Cs2SnI6 double perovskite, (111) surface plane, 20.9 Å slab; PBE+D3; ionization potential 5.70 eV [experimental value: Cs2SnI6 (Fm-3m): ionisation energy = 5.94 eV (powder, 300 K, UPS)]
ZrTiP2Cl2 [Pm]; rVV10; lowest optical phonon at the zone centre (negative if imaginary) 102.7 cm⁻¹
Pb3Sn2S5 [C2/m], (010) surface plane, 4.2 Å slab; hybrid DFT (HSE06); calculated smallest direct gap 2.376 eV
ordered Zr0.5Ti0.5Te2, Nb_Zr in a sheet, Nb doping level: 16.7%; DFT-PBE; density of states within about 0.4 eV of the Fermi level 0.476 states/eV per atom
diamond cubic Si, (111) surface plane, H-terminated 12.5 Å slab; DFT-PBEsol; electron affinity 3.88 eV
SnCuO2 [P4mm], Al_Cu, 1 in every 8 substituted; DFT (LDA) (remark: doubtful: it includes the strain energy of another functional's geometry); substitution energy -4.40 eV
PdCuSi2Ge2 [R3m], Sb substituting for Si (10-fold site), 1 in 8; DFT-PBE; substitution energy 0.24 eV
SnSi3 [P3m1]; DFT (r2SCAN); density 3.589 g/cm³; mean distance to the nearest neighbour 2.434 Å; lattice constant a 4.034 Å; lattice constant c 13.32 Å; mean distance from Si to its 4 nearest neighbours 2.462 Å
ordered PbS0.5Se0.5 [R-3m], neutral Vac_S, 28-atom simulation cell, with respect to the elemental phases; PET-OMat-S (machine-learned potential); defect formation energy 2.10 eV
AlSb [F-43m], (110) surface, 11.0 Å film; PW91; electron affinity 4.09 eV [experimental value: electron affinity = 3.65 eV (single crystal, (110) face, photoelectric threshold minus gap)]
BaAsBr [Cc], (010) surface plane, 9.8 Å slab; DFT-PBEsol (remark: doubtful: the cells may differ in a second way, such as a distortion that only some of them made, so their differences needn't come from the stated change); ionization potential 3.56 eV
PdAgCuIn [P3m1]; DFT-PBE; lowest optical phonon at the zone centre (negative if imaginary) 62.77 cm⁻¹